Computed values

Measurements on AlRh (Pm-3m) find a formation enthalpy of -212.7 kJ/mol (powder, direct synthesis calorimetry). According to AM05, hexagonal AlRh in P-6m2 (remark: doubtful: it includes the strain energy of another functional's geometry) has an enthalpy of formation of -0.77 eV atom⁻¹.
According to PET-OMat-S (machine-learned potential), cubic spinel In2ZnO4 has a lowest optical-branch frequency at the BZ center (negative for an imaginary mode) of 75.71 cm⁻¹.
At the MACE-MPA-0 (machine-learned potential) level, tetragonal Hf2SnPbO6 in P4/mmm shows an average volume per atom of 14.3 Å3/atom.
As measured, unstrained GaP (zincblende, F-43m) has a Debye temperature of 460 K (300 K). At the DFT-LDA level, GaP in F-43m (on the lattice of InP) shows a longitudinal wave speed c_L in a polycrystal of 4.675 km/s, a transverse elastic wave velocity in the polycrystal of 3.358 km/s and an elastic-constant Debye temperature T_D of 370.3 K.
According to GFN1-xTB (tight binding), Sn7Si in P3m1 has an average volume per atom of 32.5 Å3/atom.
According to GGA-PBEsol, KBiF6 in P42/mcm (at 8 GPa) has a volumetric strain of -19.21 %.
At the GGA-PBEsol level, CdZnTiSe4 in I-4 (+1.5% biaxial strain in the (001) plane) shows a strain perpendicular to the (001) plane of -1.836 %.
According to GGA-PBEsol, monoclinic InAgPBr in P2/m (at 1.5 GPa) has a density of states N(E) averaged over approximately E_F ± 0.4 eV of 0.278 states/eV per atom.
At the HSE06+D3(BJ)-ATM level, LuAgV4O12 in P-1 shows a calculated minimum vertical band gap of 2.730 eV.
According to GGA-PBEsol, tetragonal ZnCs3Br5 in I4/mcm (-1.5% biaxial strain in the (001) plane) (remark: doubtful) has a hole eff. mass (directional harmonic avg.) of 1.686 m_e.
At the GGA-PBEsol level, tetragonal ZnSnTe2 in P4/mmm shows a density of states N(E) averaged over approximately E_F ± 0.2 eV of 0.600 states/eV per atom and a ⟨v_F⟩ of 7.075 10⁵ m/s.
At the GGA-PBE level, rhombohedral Ru3FeNi4 in R-3m (at 2.5 GPa) shows a magnetic moment of 0.53 μB/atom.
According to HSE, a 2D sheet of GeSc2Se4 has a calculated minimum vertical band gap of 1.214 eV.
At the RPBE level, otavite (CdCO3) in R-3c (+3% biaxial strain in the (0001) plane) shows an electron effective mass of 0.54 m_e.
At the PET-OMAD-S (machine-learned potential) level, orthorhombic ordered Zr0.25Ti0.75Si in Pmmm (remark: without LO-TO splitting) shows a highest optical phonon frequency at Γ of 374 cm⁻¹.
At the GGA-PBE level, orthorhombic Al8Ni7Co in Pmmm shows a maximum distance from Ni to its first-shell neighbors of 2.509 Å.
At the r²SCAN level, hexagonal Fe2Se3O9 in P63/m (+1.5% uniaxial strain along [0001]) (remark: not the ground state) shows a magnetic moment of 0.71 μB/atom.
At the RPBE+D3 level, trigonal ordered CdS0.5Se0.5 in P3m1 (P3m1 order with 50% unlike pairs) (remark: doubtful: it includes the strain energy of another functional's geometry) shows an energy difference ΔE with respect to the P3m1 arrangement having 33% dissimilar-atom pairs of -0.329 meV per atom.
In the lab, Ge (Fd-3m) shows a volume of 22.64 Å³/atom (298 K, diffraction). At the DFT-LDA level, hexagonal-diamond Ge shows an average volume per atom of 21.8 Å3/atom.
At the GGA-PBEsol level, Al2Cu in P-3m1 (+4.5% biaxial strain in the (11-20) plane) shows a density of states N(E) averaged over approximately E_F ± 0.2 eV of 0.267 states/eV per atom, a ⟨v_F⟩ of 10.41 10⁵ m/s, a strain energy of 31.01 meV per atom and an average of the two in-plane principal stresses (tension taken as positive) of 7.224 GPa.
At the r2SCAN+D3(BJ)-ATM level, trigonal ordered In0.25Ga0.75Te0.25Se0.75 in P3m1 shows an elastic modulus C13 of 9.16 GPa, an elastic modulus C33 of 27.58 GPa and an elastic modulus C44 of 8.09 GPa.
When unstrained GaN (P63mc) is measured, the volume is 11.52 Å³/atom (diffraction). At the GFN1-xTB (tight binding) level, α-GaN (+0.5% biaxial strain in the (0001) plane) shows an average volume per atom of 13.1 Å3/atom.
Experiment gives SrO (Fm-3m) a shear modulus of 59 GPa (cubic, 293 K, polycrystal average from single-crystal data), a Young's modulus of 143 GPa (cubic, polycrystal, 293 K), a C11 of 160.1 GPa (rock salt, single crystal), a C12 of 43.5 GPa (cubic, single crystal, 300 K), a C44 of 59.5 GPa (single crystal, 200 K) and a Poisson's ratio of 0.21 (cubic, 293 K, polycrystal average from single-crystal data). At the MACE-MPA-0 (machine-learned potential) level, rock salt SrO shows a G_H of 56.56 GPa, a VRH Young's modulus of 139.2 GPa, an elastic modulus C11 of 167.4 GPa, an elastic modulus C12 of 45.57 GPa, an elastic modulus C44 of 53.83 GPa and an isotropic Poisson ratio (VRH) of 0.231.
Measurements on ZrTiO4 (orthorhombic alpha-PbO2 type, disordered, Pbcn) find a formation enthalpy of -2015 kJ/mol (powder, 298 K, oxide-melt solution calorimetry with tabulated oxide enthalpies). According to GGA-PBEsol, tetragonal ordered Zr0.5Ti0.5O2 in P-4m2 has an enthalpy of formation of -3.20 eV atom⁻¹.
According to SevenNet-0 (machine-learned potential), rhombohedral MnMgS2 in R3m (remark: not the ground state) has an enthalpy of formation of -0.98 eV atom⁻¹.
According to r²SCAN, orthorhombic PtCoFe2B2 in Fmm2 has a density of states N(E) averaged over approximately E_F ± 0.2 eV of 0.478 states/eV per atom, a DOS spin polarization near E_F of -52.43 % and a maximum local spin moment of 2.483 Bohr magnetons.
At the GGA-PBEsol level, orthorhombic ordered VTa0.5Nb0.5O4 in Imm2 (spins alternating (001) planes) shows a crystallographic density D_x of 6.439 g/cm3 and an avg. NN distance r_NN of 1.947 Å.
At the rSCAN level, In2Ga2SiO8 in C2/m shows a calculated band gap of 2.12 eV.
At the GGA-PBE level, monoclinic SnNiAg2 in Pm shows a lattice constant a of 5.586 Å, a b of 4.483 Å, a unit cell dimension c of 5.633 Å, a crystallographic density D_x of 9.329 g/cm3, an avg. NN distance r_NN of 2.672 Å and a cell angle beta (conventional cell) of 97.12 °.
According to GGA-PBE, trigonal TiSiC2 in P3m1 (+3% biaxial strain in the (0001) plane) has a hole eff. mass (directional harmonic avg.) of 5.122 m_e.
According to TPSS, tetragonal InAgLa2Sb4 in P-4m2 (at 3 GPa) has a calculated band gap of 0.00 eV.
According to PBE+D3(BJ), hexagonal MoPBr in P-6m2 (at 1.5 GPa) has a lattice constant a of 3.169 Å, a unit cell dimension c of 12.07 Å, a crystallographic density D_x of 6.545 g/cm3, an avg. NN distance r_NN of 2.528 Å, a shortest bond length from Mo to its first coordination sphere of 2.432 Å and a maximum distance from Mo to its first-shell neighbors of 2.623 Å.